crystal  space group  case  measured  theory  remark  cell volume per atom [Å3/atom]
GaAlPAs  P3m1  -1% biaxial strain in the (0001) plane  -  DFT-LDA  -  21
ordered Co2Ge0.5Si0.5  P-6m2  -  -  GGA-PBE  -  11
AgAl  P-6m2  -  AgAl (R-3m): volume 17.18 Å³/atom (diffraction)  GGA-PBEsol  -  16
BiSbS3  Pmc21  -  -  GGA-PBE  -  27
Mn2FeCo  Pmm2  -  -  GGA-PBE  doubtful  10
ordered Mg0.5Cd0.5Te  P3m1  -  -  PET-OMat-S (machine-learned potential)  -  35
CdSnSeTe  P4/mmm  -  -  GGA-PBEsol  -  26
zinc germanium nitride  P3m1  -  ZnGeN2 (Pna21): volume 11.40 Å³/atom (diffraction)  RPBE  -  12
AuZn3  Pm-3m  -  AuZn3 (Pm-3n): volume 15.43 Å³/atom (diffraction)  PW91  -  15
Hf2PbSiO8  I-4m2  -  -  MACE-MPA-0+D3(BJ) (machine-learned potential)  -  12
CsRbClI  P4mm  -  -  MACE-MPA-0 (machine-learned potential)  -  49
InGaAlN3  Cm  Cm-type order, 71% pairs of dissimilar atoms  -  GGA-PBE  -  13
Hf3ZrSe8  C2/m  +2% biaxial strain in the (100) plane  -  r2SCAN+D3(BJ)  -  26
InAgOTe  P3m1  -  -  MACE-MPA-0 (machine-learned potential)  doubtful: it relaxed to a cell whose proportions differ from the given one's by over 8%  22
TiNb3Co4  P4/mmm  biaxially strained by +2% in the (001) plane  -  GGA-PBE  -  14
TaW2  Fmmm  biaxially strained by +1.2% in the (001) plane  -  GGA-PBE  -  17